Calculated properties

Formula  Symmetry  Case  lab value  Theory  Remark  Result
Mg4SSe3  Amm2  +2.4% biaxial strain in the (001) plane  -  HSE06  -  computed smallest valence-to-conduction band gap at the same k-point 3.504 eV; directionally averaged hole effective mass (harmonic mean) 0.619 m0; E_strain 4.117 meV/atom; average of the two in-plane principal stresses (tension taken as positive) 1.061 GPa
Au2SnSb  P4/mmm  +0.8% uniaxial strain along [110]  -  PET-MAD-S 1.6 (machine-learned potential)  -  volume 23.4 Å^3/atom
Ti3GeO  Pm-3m  -  -  SevenNet-0 (machine-learned potential)  -  lowest Γ-point phonon frequency excluding acoustic modes (imaginary reported as negative) 130.1 1/cm
Mg2AlSbN4  Pmn21  -  -  r2SCAN  -  directionally averaged hole effective mass (harmonic mean) 1.429 m0
Pd2AuTe6  P-31m  -1.2% biaxial strain in the (0001) plane  -  PBEsol  doubtful  near-Fermi-level density of states (DOS, window half-width ≈ 0.2 eV) 0.506 states/eV per atom
BaZnSb2  I4/mmm  -  -  LDA  -  near-Fermi-level density of states (DOS, window half-width ≈ 0.2 eV) 0.159 states/eV per atom
WO2  Fm-3m  -  -  rev-vdW-DF2  doubtful  near-Fermi-level density of states (DOS, window half-width ≈ 0.2 eV) 1.523 states/eV per atom; energy per atom referenced to the R3m structure 462.3 meV/atom
Nb3Ru4In  R-3m  -  -  HSE06  -  volume 15.6 Å^3/atom
Na2AlNiO4  P2/m  at 6 GPa  -  HSE06  not the ground state  maximum local spin moment 0.875 Bohr magnetons
C18H10Cl2O2S2  P-1  -  optical gap 2.08 eV (295 K, optical spectroscopy)  r2SCAN+D3(BJ)  -  computed VBM–CBM gap 1.42 eV
ScIrFeB2  I-4m2  -  -  PBEsol  without LO-TO splitting  highest phonon wavenumber at q = 0 (without LO–TO splitting) 571 1/cm
KZr3O6  Cm  -  -  HSE06  -  computed VBM–CBM gap 0.00 eV